Calculations on orthorhombic Rh2Si in Pnma with PBEsol yield an E_form of -0.78 eV atom⁻¹.
With optB88-vdW, we obtain for orthorhombic lithium tetrahydroborate a V/N of 8.4 Å3/atom.
Calculations on tetragonal BTO with r2SCAN0 yield a V/N of 12.7 Å3/atom. Experiment gives it a volume of 12.86 Å³/atom (diffraction).
Calculations on monoclinic CaTe2O5 in P2_1/c with BLYP yield an E_form of -1.66 eV atom⁻¹.
Calculations on cubic lanthanum hexaboride (LaB6) in Pm-3m with vdW-DF3-opt2 yield a calculated band gap of 0.00 eV.
Calculations on A15 trivanadium silicide with LAK yield a cell parameter a of 4.737 angstrom. When it is measured, a = 4.723 Å (X-ray diffraction).
With vdW-DF2, we obtain for sigma-Ta2Al an E_form of -0.24 eV atom⁻¹. In experiments on it, the formation enthalpy is -0.118 eV/atom (298 K, Knudsen effusion mass spectrometry).
Calculations on half-Heusler MnNiSb in F-43m with optB86b-vdW yield a net magnetic moment μ of 1.33 μB per atom. When it is measured, the saturation moment per atom is 1.317 μB (half-Heusler, MgAgAs-type C1b, single crystal, 2 K, SQUID-VSM magnetometry).
Calculations on orthorhombic silicon disulfide with PET-OMat (a learned potential that was trained on PBE), at its own relaxed structure and not DFT's yield an E_form of -0.68 eV atom⁻¹. When it is measured, the formation enthalpy is -250.6 kJ/mol (298 K).
With B3LYP, we obtain for Na2CdGe2Se6 in Cc (on the r2SCAN+rVV10 structure) (remark: it relaxed far from the starting structure) a calculated smallest direct band-gap energy Eg,dir of 2.72 eV.
With B3LYP, we obtain for orthorhombic RbSb in P2_12_12_1 a V/N of 46.6 Å3/atom. Experiment gives it a volume of 42.17 Å³/atom (diffraction).
With r2SCAN+D3, we obtain for Mn5Si3O12 in Ia-3d (remark: D3 may have made this false) a V/N of 10.2 Å3/atom. Experiment gives it a volume of 10.40 Å³/atom (diffraction).